Computed values

* 1T-PtS2: r²SCAN volume 20 Å3/atom [experiment: volume = 18.26 Å³/atom (diffraction)]
* HMo2P in P6_3/mmc: anisotropic Eliashberg theory in PBEsol critical temperature within the anisotropic Migdal–Eliashberg formalism 0.0 K
* MgMoO6Te in P2_12_12: DD-r²SCANH with spin-orbit coupling minimum direct energy gap less the fundamental gap with the dielectric-dependent hybrid DD-r²SCANH 0.10 eV
* LaLiSn2 in Cmcm: r²SCAN+rVV10 density 6.38 g/cm3, energy above the convex hull of competing phases -8 meV atom⁻¹, cohesive energy 3.94 eV/atom, density of states at the Fermi energy 0.26 per eV per atom
* MgPdSn in P63mc: r²SCAN energy width of the hyperbolic regime 0.00 eV, chroma in the L*a*b* color space 6, color coordinate L* 80, a* (+ red, − green) -2, b* (yellowness/blueness) 5, minimum plasma frequency over polarization directions 6.40 eV
* Ge2Hf2SeTe5 in Cm, gap: G0W0, wavelength: 1064, thickness: 500: an independent-particle absorption spectrum (r²SCAN+rVV10, shifted to G0W0's gap) calculated absorption onset offset E_onset − Eg 0.32 eV, absorption coefficient at 1064 nm 3.97 per μm, real part of the complex refractive index at 1064 nm 4.01, birefringence value (Δn) at λ = 1064 nm 1.040
* AcTh2 in P-3m1: r²SCAN density 10.71 g/cm3, energy above the convex hull of competing phases 119 meV atom⁻¹, cohesive energy 5.02 eV/atom, density of states at the Fermi energy 1.51 per eV per atom
* DyTl3 in Pm-3m: PBEsol, quasi-harmonic to first order direction-averaged linear CTE at room temperature from PBEsol 20.5 ×10⁻⁶ K⁻¹, mode-averaged Grüneisen parameter at room temperature calculated with the PBEsol functional 2.15
* AsCs2SbSn in C2/m, temperature: 300: Boltzmann equation in r²SCAN mean phonon thermal conductivity at room temperature calculated with the r2SCAN functional 0.43 W/m-K, lattice thermal conductivity along the least conductive direction at room temperature (BTE, r2SCAN) 0.27 W/m-K, max-to-min anisotropy ratio of the phonon thermal conductivity at room temperature from r²SCAN BTE calculations 2.58, average frequency-normalised phonon linewidth at room temperature (Boltzmann transport, r2SCAN) 5.4 %, fractional contribution of intermode tunnelling to κph at room temperature from the phonon Boltzmann equation in r2SCAN 17 %
* AuBNb in Cmcm: r²SCAN magnetic moment 0.0 Bohr magnetons per atom
* LiNb2Se4 in Pnnm: r²SCAN+D4 density 5.95 g/cm3, energy above the convex hull of competing phases 0 meV atom⁻¹, density of states at the Fermi energy 0.45 per eV per atom
* NaInBi2 in P4/mmm: r²SCAN+rVV10 magnetic moment 0.0 Bohr magnetons per atom